1. B-Nb2O5, uniaxial strain ε = -1% along [100]: SevenNet-0 (machine-learned potential) volume 12.7 Å³/atom; vs expt.: unstrained Nb2O5 (C2/c): volume = 11.91 Å³/atom (diffraction)
2. GeInSb3Te7 in P3m1: LDA volume 29.9 Å³/atom
3. trigonal ordered Ga0.75Al0.25N in #156: PET-OMat-S (machine-learned potential) volume 11.5 Å³/atom
4. cubic AgZr3 in #221, (001)-plane biaxial strain: -1.5%: revPBE volume 21.5 Å³/atom; vs expt.: unstrained AgZr3 (P4/mmm): volume = 20.78 Å³/atom (diffraction)
5. orthorhombic CuNiRu in #42, pressurized to 15 GPa: PET-OMAD-S (machine-learned potential) volume 11.3 Å³/atom
6. CuInSSe in R3m, -0.5% uniaxial strain along [11-20]: PET-MAD-S 1.6 (machine-learned potential) volume 22.6 Å³/atom
7. YLuO3 in R3c: PET-MAD-S 1.6+D3(BJ) (machine-learned potential) volume 13.9 Å³/atom
8. cubic InAuPd2 in #225, pressurized to 10 GPa: LDA volume 15.2 Å³/atom
9. hexagonal KO in #189: PBE volume 18.8 Å³/atom; vs expt.: KO (Cmce): volume = 19.10 Å³/atom (diffraction)
10. tetragonal Al2CuNi in #123, (100)-plane biaxial strain: -0.5%: PBEsol volume 12.2 Å³/atom
11. trigonal ordered Si0.5Ge0.5 in #164, uniaxial strain ε = -3% along [0001]: GFN1-xTB (tight binding) volume 22.8 Å³/atom
12. Mn2FeTe3 in R32, -0.75% biaxial strain in the (0001) plane: PBE volume 20.9 Å³/atom